Calculated properties

GaIn2As2Sb in #156 was studied in GGA-PBEsol, where its volume equals 28 Å³ per atom.
SnSi3Ge4 in #160 was studied in r²SCAN, where its volume equals 23 Å³ per atom.
Within GGA-PBEsol, MgZr3N in Pmmm (-3.6% uniaxial strain along [100]) is found to have a volume of 18 Å³ per atom.
Within r²SCAN, Li2CaSiS4 in I-42m is found to have a volume of 19 Å³ per atom.
In experiments on unstrained V2MoO8 (Cmm2), the volume is 13.18 Å³/atom (diffraction). Within r²SCAN, the vanadium molybdenum oxide V2MoO8 in #35 (+2% isotropic strain within the (001) plane) is found to have a volume of 13 Å³ per atom.
Y2ZnNi3 intermetallic in #166 was studied in GGA-PBEsol, where its volume equals 16 Å³ per atom.
K3NaMoWO8 in #156 was studied in MACE-MPA-0 (machine-learned potential), where its volume equals 19 Å³ per atom.
Within HSE, BaHfAu2Ga2 intermetallic in #38 is found to have a volume of 23 Å³ per atom.
the actinium aluminum indium telluride Ac2AlInTe4 in #6 was studied in r²SCAN, where its volume equals 33 Å³ per atom.
Within PET-OMat-S (machine-learned potential), Tl2BiAsTe4 in #10 is found to have a volume of 34 Å³ per atom.
Within MACE-MPA-0 (machine-learned potential), InAl2N3 in I-4m2 (-0.5% biaxial strain in the (001) plane) is found to have a volume of 12 Å³ per atom.
Measurements on unstrained SnNb2O6 (C2/c) find a volume of 12.87 Å³/atom (diffraction). tin niobate in #15 (-4.5% isotropic strain within the (001) plane) was studied in GGA-PBEsol, where its volume equals 12 Å³ per atom.
Within SOGGA, the scandium indium carbide Sc4In2C in #139 is found to have a volume of 21 Å³ per atom.
Within GGA-PBEsol, the calcium platinum gallium nitride Ca2PtGaN in #123 is found to have a volume of 19 Å³ per atom.
Within HISS, the tin silicide SnSi3 in #8 is found to have a volume of 23 Å³ per atom.
In experiments on MoAs2 (C2), the volume is 16.77 Å³/atom (diffraction). molybdenum diarsenide in #12 (initial structure: C2/m) was studied in r²SCAN, where its volume equals 17 Å³ per atom.
the indium gallium nitride In3GaN4 in #121 was studied in GFN1-xTB (tight binding), where its volume equals 16 Å³ per atom.
SrMgLaIn in P4mm was studied in r²SCAN, where its volume equals 33 Å³ per atom.
Within PET-MAD-S 1.6 (machine-learned potential), Hf2CN4 in #164 is found to have a volume of 12 Å³ per atom.
Experimentally, IrGe (Pnma) has a volume of 15.37 Å³/atom (diffraction). the iridium germanide IrGe in #62 was studied in PET-OMat-S (machine-learned potential), where its volume equals 16 Å³ per atom.
the cesium rubidium cadmium phosphide CsRbCd2P2 in #99 (+0.8% isotropic strain within the (001) plane) was studied in r²SCAN, where its volume equals 29 Å³ per atom.
Within PBEsol+D3, C2H3AgClN in P21/m (at 3 GPa) is found to have a volume of 11 Å³ per atom.
LiNbO3-type zinc metatitanate (uniaxially strained by -3% along [0001]) was studied in r²SCAN+D3(BJ)-ATM, where its volume equals 10 Å³ per atom.
Nb2Ag intermetallic in #69 was studied in HSE, where its volume equals 18 Å³ per atom.
Within r²SCAN+rVV10, the strontium magnesium telluride Sr4MgTe5 in #139 is found to have a volume of 35 Å³ per atom.
Experimentally, VB2 (P6/mmm) has a volume of 7.93 Å³/atom (295 K, diffraction). Within r²SCAN+rVV10, AlB2-type VB2 in P6/mmm is found to have a volume of 8 Å³ per atom.
Within TPSSh, the barium strontium hafnium oxide BaSrHf2O6 in #146 is found to have a volume of 15 Å³ per atom.
Si4C3Ge in #215 (-0.5% isotropic strain within the (001) plane) was studied in GGA-PBEsol, where its volume equals 13 Å³ per atom.
AgCuHgSnS4 in I-4 was studied in AM05, where its volume equals 23 Å³ per atom.
Ga2Al2PSb3 in #25 was studied in r²SCAN, where its volume equals 27 Å³ per atom.
the scandium cobalt oxide Sc6CoO12 in #148 was studied in r²SCAN, where its volume equals 11 Å³ per atom.
Within r²SCAN, BaMg intermetallic in #123 is found to have a volume of 42 Å³ per atom.